First-principles data

Q: What does DFT-PBE give for HfTi3Si3Ge (space group Pm) (under uniaxial strain of +1% in the [001] direction)?
A: The density of states within about 0.2 eV of the Fermi energy is 0.318 states/eV per atom, the strain energy is 0.754 meV atom⁻¹ and the stress along the uniaxial loading direction (positive for tension) is 1.506 GPa.

Task: estimate the DFT-PBE result for PdIn (space group Pm-3m).
Answer: density of states within about 0.2 eV of the Fermi energy 0.396 states/eV per atom and average electron speed at the Fermi level 9.445 10⁵ m/s

Task: estimate the MS2 result for iron monoboride (space group Pnma) (under uniaxial strain of -4.5% in the [100] direction).
Answer: density of states within about 0.2 eV of the Fermi energy 0.478 states/eV per atom, spin polarization P close to the Fermi level -64.80 % and largest on-site spin moment 1.142 Bohr magnetons
Experiment gives unstrained FeB (Pnma) an ordered moment of 1.1 μB (for Fe, 4 K, magnetisation).

Task: estimate the DFT-PBE result for CoNiAl4 (space group R-3m).
Answer: density of states within about 0.2 eV of the Fermi energy 0.537 states/eV per atom

Task: estimate the DFT-PBE result for TiWN (space group P31m) (-2.4% (0001) biaxial strain).
Answer: density of states within about 0.2 eV of the Fermi energy 0.404 states/eV per atom, strain energy 21.59 meV atom⁻¹ and average in-plane stress (σ_xx + σ_yy)/2 (tensile > 0) -11.96 GPa

Task: estimate the AM05+SOC result for C15 RbBi2 (remark: doubtful: the k-mesh, or the interpolation on it, may be too coarse).
Answer: density of states within about 0.2 eV of the Fermi energy 0.510 states/eV per atom

Q: What does DFT-PBEsol give for Ti2V2Si3Ge (space group Pm)?
A: The density of states within about 0.2 eV of the Fermi energy is 0.718 states/eV per atom.

Task: estimate the DFT-PBEsol result for Ta2NbSi6 (space group C222) ((001) biaxial strain, ε_∥ = +2%, ε_⊥ = 0) (remark: doubtful: the average over energy may be far from the value at the Fermi level itself, and can even change the other way).
Answer: density of states within about 0.2 eV of the Fermi energy 0.363 states/eV per atom

Q: What does RPBE give for WNbS2Se2 (space group P-6m2)?
A: The density of states within about 0.2 eV of the Fermi energy is 0.458 states/eV per atom.

Task: estimate the DFT-r2SCAN result for HoOs2Sn2 (space group I4/mmm) (at a pressure of 1 GPa).
Answer: density of states within about 0.2 eV of the Fermi energy 1.166 states/eV per atom, spin polarization P close to the Fermi level -42.55 % and largest on-site spin moment 3.759 Bohr magnetons

Task: estimate the DFT-PBE result for PtPd3Si4 (space group Pm) (+3.6% (010) biaxial strain).
Answer: density of states within about 0.2 eV of the Fermi energy 0.291 states/eV per atom, strain energy 16.29 meV atom⁻¹ and average in-plane stress (σ_xx + σ_yy)/2 (tensile > 0) 4.498 GPa

Q: What does WC give for TaMo (space group Cmmm)?
A: The density of states within about 0.2 eV of the Fermi energy is 0.658 states/eV per atom and the average electron speed at the Fermi level is 7.057 10⁵ m/s.

Q: What does PBE+D3(BJ) give for Re2S3Se (space group P3m1)?
A: The density of states within about 0.2 eV of the Fermi energy is 0.776 states/eV per atom, the Hill-averaged shear modulus G_H is 30.10 GPa, the E_VRH is 75.19 GPa, the elastic stiffness c11 is 104.9 GPa, the elastic stiffness c12 is 15.38 GPa and the elastic stiffness c13 is 33.92 GPa.

Q: What does DFT-r2SCAN give for SiSn (space group I-4m2) (at a pressure of 3 GPa)?
A: The density of states within about 0.2 eV of the Fermi energy is 0.365 states/eV per atom and the average electron speed at the Fermi level is 13.15 10⁵ m/s.

Task: estimate the DFT-PBEsol result for Ag3AuCu2Sn2 (space group Amm2) (-1.5% (001) biaxial strain).
Answer: density of states within about 0.2 eV of the Fermi energy 0.263 states/eV per atom and average in-plane stress (σ_xx + σ_yy)/2 (tensile > 0) -1.587 GPa

Q: What does DFT-PBEsol give for yttrium cobaltite (space group P4mm) (at a pressure of 6 GPa) (remark: doubtful)?
A: The density of states within about 0.2 eV of the Fermi energy is 0.450 states/eV per atom.

Task: estimate the DFT (LDA) result for TiMoAl6 (space group P4/mmm) (-3.6% (001) biaxial strain).
Answer: density of states within about 0.2 eV of the Fermi energy 0.273 states/eV per atom, strain energy 43.05 meV atom⁻¹ and average in-plane stress (σ_xx + σ_yy)/2 (tensile > 0) -14.02 GPa

Q: What does rVV10 give for CdSnSe2Te (space group R3m)?
A: The density of states within about 0.2 eV of the Fermi energy is 0.465 states/eV per atom.

Q: What does DFT-PBE give for Co2HfGa2 (space group I4/mmm)?
A: The density of states within about 0.2 eV of the Fermi energy is 0.509 states/eV per atom.

Task: estimate the DFT-PBEsol result for HfWCSi (space group R3m) (under uniaxial strain of +1% in the [1-100] direction).
Answer: density of states within about 0.2 eV of the Fermi energy 0.369 states/eV per atom, average electron speed at the Fermi level 3.869 10⁵ m/s, strain energy 0.759 meV atom⁻¹ and stress along the uniaxial loading direction (positive for tension) 1.902 GPa

Q: What does DFT-PBEsol give for MnAl (space group Pm-3m)?
A: The density of states within about 0.2 eV of the Fermi energy is 1.000 states/eV per atom, the average electron speed at the Fermi level is 2.645 10⁵ m/s, the spin polarization P close to the Fermi level is -81.96 %, the largest on-site spin moment is 1.798 Bohr magnetons, the direction-averaged Drude plasma frequency is 4.745 eV and the product of resistivity and electron mean free path, averaged over directions is 8.027 10⁻¹⁶ Ω m².
Experiment gives MnAl (τ, P4/mmm) an ordered moment of 1.94 μB (for Mn).

Q: What does DFT-PBE give for a two-dimensional (2D) nanosheet of TaSnSe4?
A: The density of states within about 0.2 eV of the Fermi energy is 0.571 states/eV per atom.

Q: What does vdW-DF-C09 give for CoNbSe4 (space group P-6m2) (-1% biaxial strain in the (0001) plane)?
A: The density of states within about 0.2 eV of the Fermi energy is 0.761 states/eV per atom, the strain energy is 2.155 meV atom⁻¹ and the average in-plane stress (σ_xx + σ_yy)/2 (tensile > 0) is -1.976 GPa.

Task: estimate the DFT-PBE result for Sr4In2PN (space group Amm2) (remark: doubtful: the average over energy may be far from the value at the Fermi level itself, and can even change the other way).
Answer: density of states within about 0.2 eV of the Fermi energy 0.501 states/eV per atom

Task: estimate the DFT-PBE result for ZrTiV2N4 (space group P2/m) (+1.2% (001) biaxial strain) (remark: doubtful).
Answer: density of states within about 0.2 eV of the Fermi energy 0.566 states/eV per atom, strain energy 4.061 meV atom⁻¹ and average in-plane stress (σ_xx + σ_yy)/2 (tensile > 0) 5.763 GPa

Task: estimate the DFT-PBEsol result for LiCo3C (space group Pm-3m) (ISPIN = 1).
Answer: density of states within about 0.2 eV of the Fermi energy 1.443 states/eV per atom and ΔE vs. the FM-initialized calculation 32.17 meV per Co atom

Q: What does SCAN give for Ta2Nb2C2TeS (space group Pmm2) (+3% strain along [010], no Poisson relaxation)?
A: The density of states within about 0.2 eV of the Fermi energy is 0.300 states/eV per atom.

Q: What does MS2 give for VW (space group Cmmm) (-4.5% (001) biaxial strain)?
A: The density of states within about 0.2 eV of the Fermi energy is 0.785 states/eV per atom and the average electron speed at the Fermi level is 5.563 10⁵ m/s.

Q: What does r²SCAN+rVV10 give for PtNiGeSi (space group Pm)?
A: The density of states within about 0.2 eV of the Fermi energy is 0.260 states/eV per atom.

Q: What does DFT-PBEsol give for kagome iron germanide?
A: The density of states within about 0.2 eV of the Fermi energy is 0.784 states/eV per atom, the spin polarization P close to the Fermi level is -57.26 % and the largest on-site spin moment is 1.305 Bohr magnetons.
When it is measured, the ordered moment is 1.67 μB (hexagonal, for Fe, 4.2 K).

Q: What does DFT-r2SCAN give for WMoSb2 (space group P-6m2) (+0.8% (10-10) biaxial strain)?
A: The density of states within about 0.2 eV of the Fermi energy is 0.435 states/eV per atom and the average electron speed at the Fermi level is 5.791 10⁵ m/s.

Q: What does DFT-PBEsol give for InCuNiSn (space group F-43m)?
A: The density of states within about 0.2 eV of the Fermi energy is 0.502 states/eV per atom and the average electron speed at the Fermi level is 7.104 10⁵ m/s.